Computed values

Within r2SCAN+rVV10, SnS [P-4] (no spin) is found to have a calculated band gap of 1.22 eV. Experimentally, SnS (orthorhombic layered, Pnma) has a band gap of 1.15 eV (80 K, optical absorption).

Within DFT-r2SCAN, InScTlO₂ [R3̄m] is found to have a volume of 17.9 Å³ per atom.

Ag₁₅Ba₁₆Sb₁₅PH [Cm] was studied in HSEsol, where its volume equals 30.2 Å³ per atom.

Ga₄BeIr₆Si [P4mm] was studied in DFT-r2SCAN, where its volume equals 13.3 Å³ per atom.

GaSbO4 [P21/c] was studied in DFT-r2SCAN, where its binding energy of a hydrogen-like acceptor equals 225.24 meV, its orbital radius of a hydrogen-like acceptor equals 2.8 Å, its binding energy of a hydrogen-like donor equals 28.58 meV, its orbital radius of a hydrogen-like donor equals 20.4 Å and its static permittivity that screens a point charge equals 12.3.

Ba₃SbTe [P3m1] (no spin) was studied in r2SCAN+rVV10, where its volume equals 53.7 Å³ per atom.

Within DFT-r2SCAN, gadolinium titanium niobate [P2₁/c] is found to have a density of 6.07 g/cm³, an energy above competing phases of 7 meV/atom and a cohesive energy of 6.95 eV/atom.

Within HSE06+D3, Hg3(BF4)2S2 [R-3m] is found to have a calculated band gap of 4.77 eV.

NaCl-type yttrium monohydride [Fm3̄m] was studied in DFT-r2SCAN, where its volume equals 15.1 Å³ per atom.

Within DFT-r2SCAN, MgSc₂C [R3̄m] is found to have a density of 2.72 g/cm³, an energy above competing phases of -12 meV/atom, a cohesive energy of 4.80 eV/atom and a states at Fermi level of 0.36 per eV per atom.

Ru₂ZrHo₂Si₃ [Cmcm] was studied in DFT-r2SCAN, where its mean energy of a set of vacancies equals 2.30 eV.

Within DFT-r2SCAN, a (0001) slab of Th₂CsTe₃ [P6₃/mmc] is found to have a work function of 1.53 eV.

Within DFT-PBEsol, Sr₂Mo₆O₃H₂S₅ [P2₁/m] is found to have a volume of 18.0 Å³ per atom.

Nb₁₅O₃₇ [C2/m] was studied in DFT-r2SCAN, where its net magnetic moment equals 0.00 μB per atom.

Within r2SCAN+U+rVV10, a (11̄0) slab of α-copper(II) orthovanadate is found to have a surface energy of 0.77 J/m².

Within DFT-r2SCAN, WCo3Ni2 [P-62m] is found to have a formation energy of 0.04 eV per atom.

Zr₂Ba₃S₇ [Cmcm] was studied in r2SCAN+rVV10, where its energy above competing phases equals 54 meV/atom.

SnBaSi₅N₈ [Cm] was studied in DFT-HSE06, where its net magnetic moment equals 0.00 μB per atom.

CdSr₃LiAsS₃ [R3m] was studied in DFT-r2SCAN, where its net magnetic moment equals 0.00 μB per atom.

arsenic tritelluride [Pnma] was studied in r2SCAN+rVV10, where its calculated band gap equals 0.37 eV. When As2Te3 (amorphous) is measured, the optical gap is 0.83 eV (298 K, Tauc gap).

Within DFT-r2SCAN, AlGaNi₂ [Fm3̄m] is found to have a formation energy of -0.52 eV per atom.

LaNa₃H₂O₂ [I4/mmm] was studied in DFT-HSE06, where its formation energy equals -1.41 eV per atom.

A (110) slab of AlRuLu [Cmcm] was studied in RPBE, where its adsorption energy of whole N2 in RPBE equals -0.23 eV.

Within DFT-HSE06, Na2Ti2O5 [C2/m] is found to have a formation energy of -2.73 eV per atom. When Na2Ti2O5 (orthorhombic) is measured, the formation enthalpy is -2539.7 kJ/mol (298.15 K).

Within DFT-r2SCAN, Ni₁₆Fe₇B₆ [I4/mmm] is found to have a bulk modulus of 223 GPa.

Within DFT-r2SCAN, TaCoAs [Pnma] is found to have a formation energy of -0.38 eV per atom.

HgCu₂SiTe₃Se [Cm] was studied in DFT-HSE06, where its calculated band gap equals 0.71 eV.

InGa3(BO3)4 [C2/c] was studied in r2SCAN+rVV10, averaged at 300 K, where its mean hole mass equals 5.20 mₑ.

Within r2SCAN+rVV10, SnPbPt₂Ti₂ [P4̄m2] is found to have a net magnetic moment of 0.00 μB per atom.

L12 Pt3Zn [Pm-3m] was studied in DFT-r2SCAN, where its formation energy equals -0.36 eV per atom.

Within DFT-r2SCAN, CrVHf₂Si₂ [P4̄m2] is found to have a net magnetic moment of 0.00 μB per atom.

Within DFT-r2SCAN, Ga₃RuBa [Pm3̄m] is found to have a volume of 22.6 Å³ per atom.